| Formula | Space group | System | expt. | Functional | Remark | Result |
|---|---|---|---|---|---|---|
| orthorhombic Ni₂CuIn₅ | Imm2, No. 44 | pressurized to 16 GPa | - | N12 | - | electronic density of states near the Fermi level (within about 0.2 eV) 0.342 states/eV per atom |
| triclinic C₆H₈N₃O₅Re | P1̄, No. 2 | - | - | r²SCAN+D3(BJ) | - | incompressibility 14 GPa |
| hexagonal WAu₅ | P6̄2m, No. 189 | - | - | EAM (force field) | - | atomic volume 17 Å3/atom |
| rhombohedral RbGdTe₂ | R3̄m, No. 166 | - | - | PBEsol | - | incompressibility 28 GPa |
| orthorhombic H₃GaNF₃ | Aem2, No. 39 | biaxial ε∥ = +1.5%, (010) plane | - | WC | - | calculated energy gap 5.4 eV |
| half-Heusler ErNiSb | F-43m | -1% biaxial strain in the (110) plane | unstrained ErNiSb (F-43m): volume 20.55 Å³/atom (diffraction) | r²SCAN | - | atomic volume 20 Å3/atom |
| trigonal Ga₄B₂P₅Sb | P3m1, No. 156 | - | - | PET-OMat-S (machine-learned potential) | - | E_f -0.1 eV atom⁻¹ |
| rhombohedral Pd₃Si₄ | R3̄m, No. 166 | - | - | PET-MAD-S 1.6 (machine-learned potential) | - | E_f -0.3 eV atom⁻¹ |
| TiAg2Al | Fm-3m | - | - | LDA | - | electronic density of states near the Fermi level (within about 0.2 eV) 0.557 states/eV per atom; mean Fermi speed 4.061 10⁵ m/s; arithmetic mean of the Voigt and Reuss shear moduli 33.90 GPa; Hill Young's modulus EH 94.25 GPa; second-order elastic constant C11 150.9 GPa; second-order elastic constant C12 138.7 GPa |
| hexagonal ZrRhAl | P6̄2m, No. 189 | - | - | r²SCAN | without LO-TO splitting | ω_max(Γ) 333 cm⁻¹ |
| monoclinic Hf₂VS₂Se₄ | Cm, No. 8 | biaxial ε∥ = -1%, (001) plane | - | PBEsol+DMFT | - | largest paramagnetic-state d-shell local moment at long times 1.156 μ_B; maximum short-time (τ = 0) d-shell moment 2.009 μ_B; mass enhancement factor 1.911 |
| monoclinic ordered Cs₂Zn₀.₅Cd₀.₅SbH | Pm, No. 6 | -0.5% strain applied along the [001] axis | - | HSE06 | - | maximum first-shell Cd–neighbour separation r_max 1.871 Å |
| Cu2GaAlO4 | P-3m1 | - | - | PBEsol | - | E_f -1.8 eV atom⁻¹ |
| V4C2SnPb | P-6m2 | - | - | HSE06 | - | calculated energy gap 0.0 eV |
| tetragonal Ti₅Al₁₁ | P4mm, No. 99 | +1.2% strain applied along the [110] axis | - | EAM (force field) | - | strain energy 1.089 meV/atom; uniaxial stress (tension positive) 1.702 GPa |
| In4BPSb4 | R3m | - | - | r²SCAN-L | - | electronic density of states near the Fermi level (within about 0.2 eV) 0.126 states/eV per atom |